Calculated properties

We ran DFT (PBEsol) on MgPbMn2Te4 in R3m (remark: not the ground state) and found that its largest spin moment on one atom is 4.428 μB. We ran hybrid DFT (HSE06) on ScTi2CrO6 in R3 (remark: doubtful) and found that its largest spin moment on one atom is 2.787 μB. We ran LMBJ on CuF3 in C2/m and found that its largest spin moment on one atom is 1.368 μB. We ran HISS on Sr3Ru2O7 in I4/mmm and found that its largest spin moment on one atom is 1.306 μB. We ran hybrid DFT (HSE06) on C2H8MnN2O4Te2 in P21/c (at 8 GPa) and found that its largest spin moment on one atom is 4.290 μB. When K2MnF4 in Fmmm is calculated with hybrid DFT (HSE06), the largest spin moment on one atom is 4.615 μB. Experiment gives K2MnF4 (tetragonal, I4/mmm) an ordered moment of 4.5 μB (for Mn, neutron diffraction). We ran DFT (PBEsol) on Rb2MoOCl5 in I4mm ((110)-plane biaxial strain: +1%) and found that its largest spin moment on one atom is 0.807 μB, its energy relative to the unstrained cell is 0.222 meV/atom and its mean in-plane stress, positive in tension is 0.191 GPa. We ran rSCAN on NaBaVF6 in P312 (-1% biaxial strain in the (0001) plane) and found that its largest spin moment on one atom is 1.820 μB. When K2V6O13 in C2/m is calculated with DFT (r2SCAN), the largest spin moment on one atom is 1.220 μB. When RuAgF6 in R-3 is calculated with DFT (r2SCAN), the largest spin moment on one atom is 2.101 μB. When GeCu2O4 in C2/c ((110)-plane biaxial strain: -1%) is calculated with DFT (PBEsol) (remark: doubtful: it relaxed to a cell whose proportions differ from the given one's by over 8%), the largest spin moment on one atom is 0.553 μB, the energy relative to the unstrained cell is 1.235 meV/atom and the mean in-plane stress, positive in tension is -1.496 GPa. As measured, unstrained GeCu2O4 (I41/amd) has an ordered moment of 0.89 μB (for Cu, 2 K, neutron powder diffraction). We ran BEEF-vdW on TiFe2Sn in P4/mmm (on the lattice of TiFe2Al) and found that its largest spin moment on one atom is 0.000 μB. When VHfS4 in I-4 (spins alternating (110) planes) is calculated with MS-B86bl, the largest spin moment on one atom is 0.980 μB. When K2MnFCl4 in P4/mmm is calculated with hybrid DFT (HSE06), the largest spin moment on one atom is 3.966 μB. When TlAgMnSnBr6 in R3 is calculated with hybrid DFT (HSE06), the largest spin moment on one atom is 4.559 μB and the median energy of the optical transitions is 7.243 eV. When Cs3CrO8 in I-42m is calculated with revTPSS, the largest spin moment on one atom is 1.159 μB. When erbium oxide fluoride (ErOF) in Cmme is calculated with DFT (PBEsol), the largest spin moment on one atom is 2.858 μB. We ran DFT (r2SCAN) on SrTi2V2O9 in P1 and found that its largest spin moment on one atom is 1.010 μB. When Mg5FeNi2O8 in P4/mmm is calculated with hybrid DFT (HSE06) (remark: not the ground state), the largest spin moment on one atom is 3.584 μB. When Ba3NiO4 in R-3c (+1% biaxial strain in the (0001) plane, other dimensions held) is calculated with DFT (PBEsol), the largest spin moment on one atom is 1.250 μB and the mean in-plane stress, positive in tension is 2.039 GPa. When cobalt metastannate (CoSnO3) in R-3 is calculated with BEEF-vdW, the largest spin moment on one atom is 2.617 μB. We ran HSE06+D3 on MoClI3 in P63mc (constrained to the HfClI3 lattice) and found that its largest spin moment on one atom is 1.633 μB. We ran hybrid DFT (HSE06) on In2MnZnF6 in Fm-3m (-3% uniaxial strain along [110]) and found that its largest spin moment on one atom is 4.437 μB. We ran WC on MoIn2SbO8 in Cmmm and found that its largest spin moment on one atom is 0.717 μB. We ran hybrid DFT (HSE06) on VSnO4 in Pmc21 and found that its largest spin moment on one atom is 0.870 μB. We ran DFT (r2SCAN) on Gd2Mo2O7 in C2/m and found that its largest spin moment on one atom is 6.725 μB. Experiment gives Gd2Mo2O7 (pyrochlore, Fd-3m) an ordered moment of 5.7 μB (for Gd, saturation value, neutron diffraction). When OsTlBr6 in R-3m is calculated with SCAN+rVV10, the largest spin moment on one atom is 1.935 μB. When O'3-sodium nickel dioxide ((001)-plane biaxial strain: -1.5%) is calculated with DFT (r2SCAN), the largest spin moment on one atom is 0.836 μB, the energy relative to the unstrained cell is 4.647 meV/atom and the mean in-plane stress, positive in tension is -5.075 GPa. Experimentally, unstrained NaNiO2 (monoclinic Jahn-Teller distorted layered structure, C2/m) has an ordered moment of 1 μB (powder, for Ni, neutron diffraction). We ran HLE16 on distrontium iridium tetroxide (Sr2IrO4) in P4/mmm ((100)-plane biaxial strain: -2%) and found that its largest spin moment on one atom is 1.618 μB. In the lab, Sr2IrO4 (I41/acd) shows an ordered moment of 0.208 μB (for Ir, at 4 K, by neutron diffraction, on a single crystal). When FeNi5Au2N2 in I4/mmm is calculated with hybrid DFT (HSE06), the largest spin moment on one atom is 3.252 μB. We ran hybrid DFT (HSE06) on Ba2TbSbO6 in Fm-3m and found that its largest spin moment on one atom is 5.871 μB. When barium vanadium trisulfide (BaVS3) in Pm-3m (at 4 GPa) is calculated with DFT-LDA (remark: doubtful), the largest spin moment on one atom is 0.281 μB.